Within PBEsol, the (100) facet of costibite CoSbS (9.0 Å slab) is found to have a mean nearest-neighbor separation of 2.236 angstrom, a distance between the top and bottom atomic planes of the slab of 7.226 angstrom and a minimum distance between any two atoms of 2.083 angstrom. The (100) facet of WRuO₄ (No. 113) (9.5 Å slab) was studied in PBEsol (remark: doubtful: the gap is so narrow that the bands may be crossed or inverted), where its computed energy gap equals 0.04 eV. The (112̄0) facet of wurtzite MgSe (6.3 Å slab) was studied in HSE06@PBE, where its computed energy gap equals 3.73 eV. In experiments on bulk MgSe (zinc blende, F-43m), the band gap is 4.05 eV (300 K). Within MACE-MPA-0 (machine-learned potential), the (110) surface of NiCu (C2/m) (4.7 Å film) is found to have an E_surf of 2.00 J/m2. The (001) surface of Ga2Al2GeO8 (C2/m) (7.6 Å film) was studied in r2SCAN+D3(BJ), where its computed energy gap equals 2.00 eV. Within PBE, a (110)-oriented film of ZnSe (roughly 12 Å in thickness, outermost Se sites occupied by Te) is found to have a computed Eg (direct) of 1.351 eV. The (100) facet of orthorhombic MgSiN₂ (13.2 Å slab) was studied in HSE06@PBE, where its computed Eg (direct) equals 3.652 eV. Experimentally, MgSiN2 (Pna21) has a smallest direct gap of 6.35 eV (film, optical transmittance). The (111) facet of Pt₃Au (No. 221) (11.6 Å slab) was studied in EAM (force field), where its E_surf equals 1.69 J/m2. The (001) facet of MnP-type RhGe (12.9 Å slab) was studied in PBE (remark: doubtful: it includes the strain energy of another functional's geometry), where its E_surf equals 1.59 J/m2. The (001) facet of NiCu₂ (No. 139) (15.8 Å slab) was studied in PBEsol, where its mean nearest-neighbor separation equals 2.469 angstrom, its distance between the top and bottom atomic planes of the slab equals 14.01 angstrom and its minimum distance between any two atoms equals 2.451 angstrom. The (112̄0) facet of YScInN₃ (No. 156) (10.1 Å slab) was studied in PBE, where its electron affinity equals 2.67 eV. Within Stillinger-Weber (force field), a sheet of MoSTe is found to have an in-plane ⟨Y2D⟩ of 75.23 N/m.